Computed values

stannite copper zinc germanium selenide in I$\bar{4}$2m, P = 0.5 GPa
functional: LDA
volume: 20.8 Å³/atom
expt.: Cu2ZnGeSe4 (I-42m) at ambient pressure: volume = 21.73 Å³/atom (diffraction)

KLaSn2O6 in P4/mmm
functional: PBEsol
volume: 13.4 Å³/atom

rhombohedral Y$_3$AlO$_6$ in R3, P = 9 GPa
functional: r2SCAN
volume: 11.9 Å³/atom

orthorhombic CrOs$_3$ in Pmmn
functional: HSE06
volume: 13.2 Å³/atom

monoclinic C$_5$H$_8$Se$_3$ in C2/c
functional: SevenNet-l3i5+D3(BJ) (machine-learned potential)
volume: 12.9 Å³/atom

tetragonal Hf$_5$MoIr$_4$ in P4/mmm
functional: optB88-vdW
volume: 17.7 Å³/atom

orthorhombic GeH$_2$ClI in Pna2$_1$, P = 2 GPa
functional: rVV10
volume: 20.3 Å³/atom

tetragonal Al$_5$N$_2$P$_2$Bi in I$\bar{4}$m2
functional: PBEsol
volume: 17.4 Å³/atom

rhombohedral Sn$_5$S$_2$Se$_2$Te in R3m, under biaxial strain of +1.6% in the (10$\bar{1}$0) plane
functional: GAM
volume: 33.7 Å³/atom

monoclinic C$_8$H$_7$Cl$_4$N$_2$O$_2$ in P2$_1$/m
functional: LDA
volume: 10.8 Å³/atom
expt.: volume = 11.99 Å³/atom (100 K, diffraction)

orthorhombic dimolybdenum carbide, under biaxial strain of +1.5% in the (100) plane
functional: HSE06
volume: 12.4 Å³/atom

tetragonal Fe$_2$CoNi in P4/mmm
functional: PBEsol
volume: 11.0 Å³/atom

tetragonal HfCrN in P4/nmm
functional: LDA
volume: 11.3 Å³/atom

rhombohedral ordered Zn$_{0.6}$Hg$_{0.4}$Se in R3m
functional: Stillinger-Weber (force field)
volume: 24.8 Å³/atom

β-acetonitrile (C2H3N) in Cmc21, +4.5% uniaxial strain along [010]
functional: CHGNet 0.3.0+D3(BJ) (machine-learned potential)
volume: 10.0 Å³/atom
expt.: unstrained C2H3N (Cmc21): volume = 10.74 Å³/atom (206 K, diffraction)

orthorhombic Y$_3$GaO$_6$ in Cmc2$_1$, under biaxial strain of +1% in the (001) plane
functional: PBEsol
volume: 13.2 Å³/atom

orthorhombic Si$_2$H$_6$O$_2$S in Cmcm
functional: r²SCAN+D3(BJ)
remark: doubtful: two programs disagree under rVV10
volume: 13.4 Å³/atom

Tl3SbBr6 in Fm-3m
functional: revTPSS
volume: 40.3 Å³/atom

tetragonal Hf$_5$CrCo$_4$ in P4/mmm
functional: PBEsol
volume: 15.3 Å³/atom

monoclinic Cd$_3$Zn$_4$SSe$_6$ in Cm, uniaxial [010] strain of -0.75%
functional: PET-OMat-S (machine-learned potential)
volume: 25.5 Å³/atom

cubic Kr (krypton) in Fm$\bar{3}$m
functional: r²SCAN+D3(BJ)
volume: 46.3 Å³/atom

tetragonal K$_2$SF$_2$Cl$_4$ in I4/mmm
functional: r2SCAN
volume: 23.0 Å³/atom

rhombohedral KCN (potassium cyanide) in R3m
functional: HSE06
volume: 20.1 Å³/atom

rhombohedral In$_4$Te$_2$SeS in R3m, under biaxial strain of +0.75% in the (0001) plane
functional: vdW-DF3-opt1
volume: 31.3 Å³/atom

tetragonal LaNiPtSn$_2$ in P4/nmm
functional: PBEsol
volume: 20.8 Å³/atom

tetragonal Re$_4$Fe$_2$PtPd$_3$ in P4mm
functional: PBEsol
volume: 13.9 Å³/atom

monoclinic C$_{16}$H$_6$S$_6$ in C2/c, P = 6 GPa
functional: r²SCAN+D3(BJ)
volume: 10.3 Å³/atom
expt.: C16H6S6 (C2/c) at ambient pressure: volume = 12.73 Å³/atom (160 K, diffraction)

orthorhombic Nb$_2$Co$_2$GeGa in Pmc2$_1$
functional: MACE-MPA-0 (machine-learned potential)
volume: 14.3 Å³/atom

hexagonal PtAl in P6$_3$/mmc
functional: r2SCAN
volume: 16.6 Å³/atom

trigonal Pb$_3$Nb$_2$TiO$_9$ in P$\bar{3}$m1
functional: HISS
volume: 12.7 Å³/atom

Fe2Pt3Cu2 in C2/m
functional: HSE06
volume: 13.8 Å³/atom

tetragonal Pb$_2$Sc$_2$O$_5$ in P4/mmm
functional: SevenNet-0 (machine-learned potential)
volume: 15.2 Å³/atom